Computed values

crystal & space group & system & experiment & method & result \\
\hline
FeLiP$_2$O$_7$ & #4 & - & - & r2SCAN+U & magnetization M 0.00 μB/atom \\
K$_2$S$_2$O$_7$ & #5 & - & K2S2O7 (C2/c): volume 14.95 Å³/atom (diffraction) & r2SCAN+rVV10 & cell volume per atom 15.9 Å^3/atom \\
Rh$_4$SrKAs$_4$ & #123 & - & - & r2SCAN & rigidity modulus 33 GPa; tensile modulus 85 GPa \\
Li$_3$SF & #221 & - & - & HSE06 & calculated smallest direct gap 5.74 eV \\
ZrPb$_2$O$_4$ & #139 & - & - & r2SCAN+rVV10 & rigidity modulus 39.5 GPa; tensile modulus 96.3 GPa \\
PdCl$_2$ & #148 & - & PdCl2 (Pnnm): volume 23.33 Å³/atom (diffraction) & r2SCAN+rVV10 & cell volume per atom 25.7 Å^3/atom \\
Mn3Se2S & P-62m & - & - & r2SCAN+rVV10 & cell volume per atom 18.5 Å^3/atom \\
Ni$_2$MgH$_6$ & #191 & - & - & r2SCAN & heat of formation -0.05 eV/atom \\
Rh$_2$EuLa$_2$Te$_2$ & #166 & - & - & PBE & density 7.20 g/cc; energy above the lowest-energy combination of other phases 13 meV/atom; cohesive energy of the solid 5.03 eV/atom; density of states at the Fermi level 0.31 per eV per atom \\
ferrielectric InCuP$_2$S$_6$ & - & - & - & r2SCAN & magnetization M 0.00 μB/atom \\
FeLi$_2$I$_4$ & #111 & - & - & r2SCAN+rVV10 & cell volume per atom 34.1 Å^3/atom \\
NiV$_2$B$_2$H & #127 & - & - & r2SCAN & cell volume per atom 8.0 Å^3/atom \\
Cr$_2$MnNiO$_6$ & #146 & - & - & r2SCAN+U & heat of formation -2.01 eV/atom \\
NaSrAs & P-62m & - & - & r2SCAN & density 3.80 g/cc; energy above the lowest-energy combination of other phases -74 meV/atom; cohesive energy of the solid 2.98 eV/atom \\
alpha-FeF$_3$ & - & - & volume 12.98 Å³/atom (diffraction) & r2SCAN & cell volume per atom 12.8 Å^3/atom \\
A15 V$_3$Ge & #223 & - & - & r2SCAN & density 7.05 g/cc; energy above the lowest-energy combination of other phases -71 meV/atom; cohesive energy of the solid 4.86 eV/atom; density of states at the Fermi level 1.31 per eV per atom \\
AlLaGe & #105 & - & - & r2SCAN & lowest plasma frequency ω$_p$ along any direction 1.68 eV; largest principal value of the plasma frequency tensor 1.92 eV; root mean square Fermi velocity 4.56 10⁵ m/s; ρλ product 69.3 10⁻¹⁶ Ω m²; resistivity times electron mean free path along the axis where the product is smallest 64.2 10⁻¹⁶ Ω m²; ρ$_{0λ}$ along the worst transport axis 82.5 10⁻¹⁶ Ω m² \\
CaLa3Co4O12 & Im-3 & - & - & PBE+U & heat of formation -2.31 eV/atom \\
Ti$_3$Li$_3$Cl$_{14}$ & #1 & - & - & r2SCAN+rVV10 & cell volume per atom 23.8 Å^3/atom \\
MgCsP & #129 & - & - & HSE06 & calculated energy gap 2.09 eV \\
Fe$_2$O$_5$PF & #9 & - & - & PBE & density 2.36 g/cc; energy above the lowest-energy combination of other phases -12 meV/atom; cohesive energy of the solid 5.11 eV/atom \\
Be$_2$MgN$_2$ & #164 & - & - & r2SCANh & calculated energy gap 5.51 eV \\
Ni$_3$CuO$_4$ & #65 & - & - & r2SCAN+U & density 6.79 g/cc; energy above the lowest-energy combination of other phases 45 meV/atom \\
cubic CeO$_2$ & - & without spin polarization & CeO2 (Fm-3m): density 7.3 g/cm³ (given as specific gravity) & PBE & density 7.01 g/cc; cohesive energy of the solid 6.97 eV/atom \\
NbLuN$_2$ & #194 & without spin polarization & - & r2SCAN & cell volume per atom 11.7 Å^3/atom \\
Hf$_2$BiNaO$_6$ & #146 & - & - & HSE06 with spin-orbit coupling & E$_g$,dir − E$_g$ (HSE06+SOC) 0.04 eV; E$_g$(HSE06) − E$_g$(HSE06+SOC) 0.37 eV \\
CsH4IF4 & I-42m & - & - & PBE & heat of formation -1.56 eV/atom \\
CoMnSmSiC & #38 & - & - & r2SCAN & cell volume per atom 13.9 Å^3/atom \\
MgCu$_2$O$_4$ & #141 & - & - & r2SCAN & heat of formation -1.25 eV/atom \\
Ni$_6$VTi & #194 & - & - & r2SCAN & highest magnetic moment on any atom 1.03 μ_B; saturation magnetization 0.13 T; magnitude of the spin polarization at the Fermi level 74 %; magnetic energy difference ΔE = E$_{other}$ − E$_{FM}$ (lowest-energy other order) 26 meV per magnetic atom \\
Sn$_7$Os$_3$ & #229 & - & - & PBE & magnetization M 0.00 μB/atom \\
MnZn$_3$O$_4$ & #156 & - & - & r2SCAN+U+rVV10 & calculated smallest direct gap 0.64 eV \\